First-principles data

compound, space group, system, experimental value, method, remark, result
Hf3Zr3Al2N2, Amm2, +3.6% biaxial strain in the (100) plane, -, GGA-PBE, -, N(E) within ~0.2 eV of E_F 0.533 states/eV per atom
cinnabar-type HgSe, -, +1.5% isotropic strain within the (0001) plane, unstrained HgSe (F-43m): band gap = 0.0 eV (zero-gap material), GW (G0W0 from PBE), -, calculated lowest direct bandgap 1.282 eV
hexagonal YNi2Al3, P6/mmm, -1.5% isotropic strain within the (11-20) plane, "unstrained YNi2Al3 (HoNi2.6Ga2.4 type, P6/mmm): a = 9.02, c = 4.07 Å", GGA-PBEsol, -, cell length a 8.862 angstrom; c lattice constant 3.974 angstrom; density 5.227 g cm⁻³; average nearest-neighbor distance 2.527 angstrom; shortest Ni–neighbor distance in the first coordination shell 2.429 angstrom; longest center-to-vertex distance in the Ni coordination polyhedron 2.484 angstrom
trigonal Cd3Be3S5Se, P3m1, uniaxially strained by -1% along [0001], -, r²SCAN, -, "directionally averaged hole effective mass (harmonic mean) 0.613 m0; E(ε) − E(0) 0.954 meV per atom; uniaxial stress (+ tensile, − compressive) -1.384 GPa"
monoclinic ZrTiSn2S8, P2/m, -, -, PBE+D3(BJ), -, formation energy per atom -1.0 eV per atom
HgS, P63mc, +1% uniaxial strain along [11-20], unstrained HgS (F-43m): volume = 25.05 Å³/atom (diffraction), Stillinger-Weber (force field), -, cell volume per atom 25 A^3/atom
rhombohedral Sc4InN5, R-3m, -, -, PET-OMAD-S (machine-learned potential), -, K_0 197 GPa
trigonal HfMoN2, P-3m1, -, -, LAK, doubtful: it includes the strain energy of another functional's geometry, formation energy per atom -0.9 eV per atom